Compound	Symmetry	Theory	Remark	Highest zone-center phonon [cm-1]	measured
Ga3P2Sb	P3m1	PET-OMat-S (machine-learned potential)	without LO-TO splitting	344	Ga3P2Sb (alloy, F-43m): highest zone-centre phonon 335 cm⁻¹ (film, Raman scattering)
InSbSe2Te	R3m	LDA	without LO-TO splitting	191	-